Crystal & Symmetry & Case & Method & Remark & Computed minimum direct energy gap [eV] & expt. \\
\hline
CaGa$_{2}$Se$_{4}$ & I$\bar{4}$ & - & PBE+U & - & 2.305 & - \\
KNaTa$_{2}$O$_{6}$ & P4/mmm & - & HSE06@PBE & - & 4.126 & - \\
CuPO2H2 & C2/m & - & PBE+D3(BJ) & - & 1.210 & - \\
3R-CuInO$_{2}$ & - & -3% uniaxial strain along [0001], other dimensions held & HSE & - & 2.691 & - \\
In$_{2}$NBr & R3m & at 4 GPa & GGA-PBEsol & - & 0.878 & - \\
wurtzite GaN & P6$_{3}$mc & +2% uniaxial strain along [0001], other dimensions held & HSE06@PBE & - & 2.963 & unstrained GaN (P63mc): band gap = 3.4 eV (bulk) \\
Na$_{2}$CuScF$_{6}$ & Fm$\bar{3}$m & - & r²SCANh & - & 1.451 & - \\
zinc-blende SiGe & F-43m & -1.6% biaxial strain in the (001) plane & GFN1-xTB (tight binding) & - & 1.830 & - \\
monoclinic ordered GeS0.25Se0.25Te0.5 & Pm & -2.4% biaxial strain in the (001) plane, other dimensions held & HSE & - & 0.957 & - \\
Ga2Al3P3As2 & Cm & -4.5% biaxial strain in the (100) plane, other dimensions held & LDA & - & 1.498 & - \\
Sb$_{2}$Te$_{3}$ & - & 2D sheet, -3% biaxial strain in its plane & HSE & - & 1.151 & - \\
ScGaN$_{2}$ & P3m1 & - & GW (G₀W₀@PBE) & - & 3.213 & - \\
Ag$_{2}$TeO$_{3}$ & C2/m & -1% uniaxial strain along [100] & GGA-PBE & - & 0.953 & - \\
SnSe$_{2}$ & I$\bar{4}$2d & - & HSE06@PBE & - & 2.075 & SnSe2 (phase not stated): smallest direct gap = 1.97 eV (single crystal, 77 K, allowed direct transitions, n-type, optical absorption) \\
NbMo2ReS8 & - & sheet, +2% biaxial strain in its plane & HSE & - & 1.550 & - \\
Mg$_{4}$Se$_{3}$S & Pm$\bar{3}$m & - & HSE & - & 2.758 & - \\
RbAlSiO4 & P63 & on the lattice of KAlSiO4 & HSE06@PBE & - & 6.697 & - \\
PbSi$_{5}$C$_{4}$Ge$_{2}$ & Pmm2 & - & GFN1-xTB (tight binding) & - & 0.723 & - \\
ZnTiO$_{2}$Cl$_{2}$ & Pmm2 & - & LDA & - & 2.130 & - \\
wurtzite GaP & P63mc & +5.4% shear strain between [0001] and [11-20] & GW (G₀W₀@PBEsol) & - & 2.014 & GaP (P63mc): band gap = 2.19 eV (nanostructure, film, 10 K, photoluminescence excitation) \\
ScInO$_{3}$ & R32 & - & LDA & - & 3.093 & - \\
HfZrO$_{4}$ & Pmmn & +1.6% uniaxial strain along [001] & WC & - & 4.201 & - \\
CsP4F13 & I-4 & - & HSE06@PBE & - & 6.367 & - \\
La$_{2}$Si$_{2}$O$_{7}$ & P2$_{1}$/m & - & r²SCAN+D3(BJ) & - & 5.530 & - \\
CsNiCl3-type CsCdBr$_{3}$ & - & +1% uniaxial strain along [11-20] & HSE06@PBE & - & 3.968 & unstrained CsCdBr3 (P63/mmc): optical gap = 4.1 eV (experimental value quoted from earlier work) \\
HfWO5 & Cm & - & GGA-PBE & - & 0.936 & - \\
HfZrTi$_{2}$Se$_{8}$ & Pmm2 & +3.6% shear strain between [100] and [010] & LDA+U & doubtful: the gap is so narrow that the bands may be crossed or inverted & 0.245 & - \\
cubic perovskite AlBiO$_{3}$ & - & at 10 GPa & HSE06+D3(BJ) & - & 2.978 & - \\
YGaAl2N4 & Pmmm & - & GGA-PBE & - & 2.068 & - \\
Sc$_{3}$In$_{2}$N$_{5}$ & I4/mmm & +1.5% biaxial strain in the (001) plane, other dimensions held & HSE & - & 1.477 & - \\
Mg2Zn4Se3Te3 & P3m1 & - & HSE03 & - & 1.501 & - \\
Ru$_{4}$Ge$_{3}$Si & R3 & - & PBE0 & doubtful: the step to a band edge, which was taken from another method's bands, may not hold here & 1.377 & - \\